In6GaTe4Se3 (space group Cm), S_Se defect (site 3 of 3), sublattice concentration 1/9 by MS0 → electronic density of states near the Fermi level (within about 0.4 eV) 0.391 states/eV per atom
Sb4S3Se3 (space group Pmc21), sheet, 1 layer by rev-vdW-DF2 (remark: doubtful) → IP 5.65 eV
beta-RbCrCl3 by PBEsol+SOC (remark: not the ground state) → largest atomic spin magnetic moment 3.632 μ_B, magnitude of the largest atomic orbital magnetic moment 0.039 μ_B
Ti9GeTe17 (space group R3m) by optB88-vdW → electronic density of states near the Fermi level (within about 0.4 eV) 0.510 states/eV per atom
Sn3ZnO4 (space group Pm) by rVV10 → heat of formation -1.33 eV/atom
Fr2Ni3S4 (space group Fmmm), Fr_i[0] defect, supercell size: 36 atoms by r²SCAN → calculated largest energy gap near the Fermi level 1.112 eV, calculated HOMO-LUMO energy gap ΔEHL 0.000 eV
Ag4Cd2Ge2SeSTe6 (space group Pm) by GGA-PBEsol → average volume per atom 29.2 Å3/atom
SrAu4ZnIn, (100) thin film, thickness ≈ 7 Å, Ag substituted for the outermost Au by r²SCAN → electronic density of states near the Fermi level (within about 0.2 eV) 0.336 states/eV per atom
Zr4Ti3N7 (space group P-1), Bi substituting for Ti (site 2 of 2), 1 in 6 by HSE → electronic density of states near the Fermi level (within about 0.4 eV) 0.281 states/eV per atom
ZrNbSn (space group I4/mmm), (100) facet, d_slab = 8.0 Å by r²SCAN → surface energy σ 2.05 J/m2
TaRuCo2 (space group I4/mmm), (100) facet, d_slab = 5.5 Å by MACE-MPA-0 (machine-learned potential) → surface energy σ 2.62 J/m2
NaLiY2F8 (space group Cmcm), Cl substituting for F (next to 1 Na and 2 Y), 1 in 16 by SevenNet-l3i5 (machine-learned potential) → substitution energy E_sub 2.93 eV
RbCaCl3 (space group P4/mbm), (101) facet, d_slab = 8.7 Å by r²SCAN → calculated minimum direct energy gap 5.471 eV
CdI2-type HfS2, Te_Hf defect, sublattice concentration 1/9 by PBEsol+SOC → calculated largest energy gap near the Fermi level 1.142 eV, calculated HOMO-LUMO energy gap ΔEHL 1.142 eV; vs experiment: undoped HfS2 (1T layered, P-3m1): band gap = 2.0 eV
Zr2Ti2SeS7 (space group Cm) by r²SCAN+D3(BJ) → hole effective mass (harmonic mean over directions) 0.624 m₀, mixing enthalpy with respect to P2/m ZrTiSe4 and P2/m ZrTiS4 -1.745 meV atom⁻¹
Sr5InGe2 (space group Fmmm), neutral In vacancy, 32-atom cell by r²SCAN → electronic density of states near the Fermi level (within about 0.4 eV) 0.627 states/eV per atom
double perovskite La2NiRuO6 by GGA-PBEsol → electronic density of states near the Fermi level (within about 0.4 eV) 0.430 states/eV per atom, spin polarization around the Fermi energy -61.91 %, largest atomic spin magnetic moment 1.492 μ_B
Cs2SrMgBi2 (space group P-4m2), Cu_i[0] defect, 24-atom cell, chemical potentials of the pure elements by MACE-MPA-0+D3(BJ) (machine-learned potential) (remark: doubtful) → defect formation enthalpy ΔHf 1.12 eV
CsFeF4 (space group Pbcm) by r²SCAN (remark: not the ground state; doubtful: it includes the strain energy of another functional's geometry) → heat of formation -2.81 eV/atom
Ni3CuAl2 (space group Cmmm), V_Al[0] defect, 36-atom cell, chemical potentials of the pure elements by PET-OMat-S (machine-learned potential) → defect formation enthalpy ΔHf 2.63 eV
Ca3Zn4 (space group Immm) by TM (remark: doubtful: it includes the strain energy of another functional's geometry) → heat of formation -0.14 eV/atom
Bi4SnSiO10 (space group Cm) by MACE-MPA-0 (machine-learned potential) → Hill shear modulus 36.09 GPa, VRH-averaged elastic modulus E 85.79 GPa, ω_max(Γ) of the simulation cell 837.2 cm^-1, ν (Hill average) 0.189, isotropic aggregate VP 3.527 km/s, transverse elastic wave velocity in the polycrystal 2.185 km/s
RuFeIrSi (space group F-43m) by GGA-PBEsol → θD from the mean sound velocity 423.0 K
TiWCo8Al2 (space group P3m1), neutral Al vacancy (next to 3 Al, 12 Co and 1 Ti), 36-atom cell by GGA-PBEsol → electronic density of states near the Fermi level (within about 0.4 eV) 1.271 states/eV per atom, spin polarization around the Fermi energy -9.06 %, net magnetic moment of the simulation cell (spin only) 8.277 μ_B, largest atomic spin magnetic moment 0.778 μ_B